{"formula": "NaCl-type KBr", "xc": "r2SCAN0", "V/N [A^3/atom]": 36, "experiment": "volume = 35.94 Å³/atom (diffraction)"}
{"formula": "Ba6Al4(B6O13)(B6O14)(BO3)2", "sg": "P-1", "xc": "LAK", "V/N [A^3/atom]": 13, "experiment": "volume = 12.44 Å³/atom (290 K, diffraction)"}
{"formula": "Sc5Ge3", "sg": "P63/mcm", "xc": "HSE06 hybrid DFT", "V/N [A^3/atom]": 20}
{"formula": "h-TbInO3", "xc": "HSEsol", "V/N [A^3/atom]": 14, "experiment": "volume = 14.14 Å³/atom (273 K, diffraction)"}
{"formula": "RhAs3", "sg": "Im-3", "xc": "vdW-DF2", "V/N [A^3/atom]": 22, "experiment": "volume = 18.86 Å³/atom (diffraction)"}
{"formula": "tetragonal Ni3P", "xc": "revTPSS", "V/N [A^3/atom]": 10, "experiment": "volume = 10.98 Å³/atom (diffraction)"}
{"formula": "CaZnOS", "sg": "P63mc", "xc": "PBE+D3", "V/N [A^3/atom]": 17}
{"formula": "tetragonal SrC2", "xc": "SCAN", "V/N [A^3/atom]": 19, "experiment": "volume = 19.09 Å³/atom (diffraction)"}
{"formula": "Rh2O3", "sg": "R-3c", "xc": "r2SCAN+D3", "V/N [A^3/atom]": 10}
{"formula": "TaPt3", "sg": "P21/m", "xc": "OFR2", "V/N [A^3/atom]": 15, "experiment": "volume = 15.35 Å³/atom (diffraction)"}
{"formula": "bixbyite In2O3", "xc": "BLYP", "V/N [A^3/atom]": 14, "experiment": "volume = 12.94 Å³/atom (diffraction)"}
{"formula": "monoclinic Ga2S3", "sg": "Cc", "xc": "HSE06 hybrid DFT", "V/N [A^3/atom]": 22, "experiment": "volume = 21.34 Å³/atom (294 K, diffraction)"}
{"formula": "Rh2FeSn", "sg": "I4/mmm", "xc": "PET-OMATPES (a learned potential that was trained on r2SCAN), at its own relaxed structure and not DFT's", "V/N [A^3/atom]": 15}
{"formula": "alpha-CsCl", "sg": "Pm-3m", "xc": "RPBE", "V/N [A^3/atom]": 42, "experiment": "volume = 35.04 Å³/atom (diffraction)"}
{"formula": "delafossite CuCrO2", "xc": "rVV10", "V/N [A^3/atom]": 11, "experiment": "volume = 10.91 Å³/atom (diffraction)"}
{"formula": "lorándite TlAsS2", "xc": "PBE+D3", "remark": "D3 may have made this false", "V/N [A^3/atom]": 27, "experiment": "volume = 25.86 Å³/atom (diffraction)"}
{"formula": "dhcp La", "xc": "AM05", "V/N [A^3/atom]": 35, "experiment": "volume = 37.42 Å³/atom (diffraction)"}
{"formula": "BaV2O6·H2O", "sg": "P212121", "xc": "r2SCAN meta-GGA", "V/N [A^3/atom]": 14}
{"formula": "Cs2W3O9(TeO3)", "sg": "P63", "xc": "revPBE", "V/N [A^3/atom]": 18, "experiment": "volume = 16.03 Å³/atom (296 K, diffraction)"}
{"formula": "CdSiO3", "sg": "P21/c", "xc": "HSE06 hybrid DFT", "V/N [A^3/atom]": 13, "experiment": "volume = 12.62 Å³/atom (293 K, diffraction)"}
{"formula": "tetragonal TlSe", "xc": "r2SCAN meta-GGA", "V/N [A^3/atom]": 29, "experiment": "volume = 28.02 Å³/atom (diffraction)"}
{"formula": "L12 LuPd3", "xc": "B3LYP", "V/N [A^3/atom]": 18, "experiment": "volume = 16.35 Å³/atom (diffraction)"}
{"formula": "karrooite (MgTi2O5)", "xc": "RPBE", "V/N [A^3/atom]": 12, "experiment": "volume = 11.37 Å³/atom (diffraction)"}
{"formula": "WCl6", "sg": "R-3", "xc": "PET-OMATPES (a learned potential that was trained on r2SCAN), at its own relaxed structure and not DFT's", "V/N [A^3/atom]": 28, "experiment": "volume = 25.50 Å³/atom (diffraction)"}
{"formula": "c-BN", "xc": "r2SCAN meta-GGA", "V/N [A^3/atom]": 6, "experiment": "volume = 5.91 Å³/atom (diffraction)"}
{"formula": "cotunnite-type SnCl2", "sg": "Pnma", "xc": "r2SCAN meta-GGA", "V/N [A^3/atom]": 28, "experiment": "volume = 26.49 Å³/atom (diffraction)"}
{"formula": "B11 TiAg", "xc": "BLYP", "V/N [A^3/atom]": 18, "experiment": "TiAg (P4/mmm): volume = 17.17 Å³/atom (diffraction)"}
{"formula": "antifluorite Mg2Si", "xc": "PBE+D3", "V/N [A^3/atom]": 21, "experiment": "volume = 21.22 Å³/atom (diffraction)"}
{"formula": "anatase TiO2", "xc": "BEEF-vdW", "V/N [A^3/atom]": 12, "experiment": "volume = 11.17 Å³/atom (diffraction)"}
{"formula": "A-type Pr2O3", "xc": "r2SCAN+D3", "V/N [A^3/atom]": 16, "experiment": "Pr2O3 (P321): volume = 15.40 Å³/atom (diffraction)"}
{"formula": "hexagonal Pd2Ge", "sg": "P-62m", "xc": "DFT (PBEsol)", "V/N [A^3/atom]": 15}
{"formula": "MgCu2", "sg": "Fd-3m", "xc": "HSEsol", "V/N [A^3/atom]": 14, "experiment": "volume = 14.42 Å³/atom (diffraction)"}